DFT results

1. Pb3Sn2S2Se3 [R3m]: GGA-PBE electron band mass 0.21 m0
2. CeOS [F-43m]: GGA-PBE (remark: doubtful) average electronic part of the relative permittivity 12.14, long-wavelength index of refraction (isotropic average) 3.484
3. BaSrHfZrO6 [R-3m]: GGA-PBEsol mean atomic volume 14.2 Å³ per atom
4. AgBiO2 [R-3m]: DFT-LDA density ρ 8.202 g/cc, avg. NN distance r_NN 2.096 Å, a 3.616 Å, unit-cell edge length c 18.71 Å, shortest Bi–X distance (X any atom) 2.365 Å
5. CsFeZn3F9 [P-6c2]: PBE+U total magnetic moment per atom 0.29 μB per atom
6. MoGaAs [I4mm], -0.8% biaxial strain in the (110) plane: GGA-PBEsol a 3.271 Å, unit-cell edge length c 8.264 Å, density ρ 9.035 g/cc, avg. NN distance r_NN 2.630 Å, shortest Mo–neighbor distance in the first coordination shell 2.612 Å, maximum first-shell bond length around molybdenum 3.271 Å
7. ScB5As6 [Amm2]: DFT-LDA formation energy per atom 0.46 eV atom⁻¹
8. Hf2VNbO8 [Pmm2]: PBE+U largest atomic spin magnetic moment 1.857 μ_B
9. Cd2HfZrO6 [Fm-3m]: SCAN (remark: doubtful: it includes the strain energy of another functional's geometry) formation energy per atom -2.49 eV atom⁻¹
10. hexagonal diamond Si [P6_3/mmc]: optB88-vdW mean atomic volume 21.0 Å³ per atom [expt.: Si (Fd-3m): volume = 20.02 Å³/atom (298 K, diffraction)]
11. spinel Mn2TiO4 [Fd-3m]: GGA-PBEsol (remark: not the ground state) total magnetic moment per atom 1.43 μB per atom [expt.: saturation moment per atom = 0.0643 μB (spinel)]
12. CdSnSi2O7 [C2], -0.75% biaxial strain in the (001) plane: GGA-PBE electron band mass 0.36 m0
13. Cs2Cd2Br3F3 [R-3m]: PBE0@PBE calculated E_g^dir 2.739 eV
14. rhombohedral perovskite LaMnO3, spins ferromagnetic: HSE06 hybrid DFT largest atomic spin magnetic moment 3.843 μ_B [expt.: LaMnO3 (orthorhombic, Pnma): ordered moment = 3.7 μB (for Mn, 4.2 K)]
15. Sb2Se2Te, 2D sheet, +0.75% biaxial strain in its plane: HSE06+D3(BJ) (remark: doubtful: the step to a band edge, which was taken from another method's bands, may not hold here) ionization energy 5.81 eV
16. Mn2TiMoO7 [Cm]: mBJ total magnetic moment per atom 0.91 μB per atom